[LDA] zinc-blende aluminum monophosphide(110) surface (F-43m), 11.7 Å film (remark: doubtful: it includes the strain energy of another functional's geometry): surface formation energy = 1.11 J/m²
[r2SCAN+rVV10] 3R-moly disulfide, ultrathin sheet, 1 layer: ionization potential = 6.14 eV [experimental value: MoS2 (2H monolayer, P63/mmc): ionisation energy 6.02 eV (monolayer, UPS)]
[r2SCAN+rVV10] t-zirconium(IV) oxide(100) surface, 7.2 Å film (remark: doubtful: the cells may differ in a second way, such as a distortion that only some of them made, so their differences needn't come from the stated change): EA = 2.29 eV [experimental value: ZrO2 (phase not stated): electron affinity 2.5 eV]
[PBE] B1 scandium(III) nitride(001) surface, 6.7 Å film: calculated bandgap = 0.15 eV [experimental value: bulk ScN (Fm-3m): band gap 0.9 eV]
[PBE] Ge2BiSbTe5(010) surface (Cm), 12.3 Å film: average nearest-neighbor distance = 2.830 Å, geometric slab thickness excluding atomic radii = 10.04 Å, separation of the closest pair of atoms = 2.744 Å
[PBE] TaNbAsP(010) surface (Imm2), 6.9 Å film: electronic DOS in a window of about ±0.2 eV centered on the Fermi energy = 0.528 states/eV per atom
[HSE06] stannic sulfide, ultrathin sheet: calculated largest energy gap near the Fermi level = 2.474 eV, calculated occupied-unoccupied gap = 2.474 eV
[PBE] tungsten silicide, slab model of the (110) surface, about 9 Å thick, with Ta for the outermost W: work function φ = 3.84 eV
[optB88-vdW] Ti4HgPbC2 (P-6m2), neutral vacant C site, 32-atom cell: electronic DOS in a window of about ±0.4 eV centered on the Fermi energy = 0.569 states/eV per atom
[PET-OMAD-S (machine-learned potential)] TiCuAl4 (P4/nmm): G_Hill = 28.41 GPa, VRH Young's modulus = 76.90 GPa, elastic tensor component C11 = 104.3 GPa, elastic tensor component C12 = 81.10 GPa, elastic tensor component C13 = 77.42 GPa, elastic tensor component C33 = 106.2 GPa
[SevenNet-l3i5+D3(BJ) (machine-learned potential)] trigonal tellurium, substitutional I atom, 1 in 27 (remark: doubtful: it relaxed to a cell whose proportions differ from the given one's by over 8%): substitution energy E_sub = -0.48 eV
[r²SCAN] Y2ScInN4 (Cm): unit cell dimension a = 11.09 Å, lattice parameter b = 3.362 Å, c = 5.815 Å, β (conventional cell) = 99.31 deg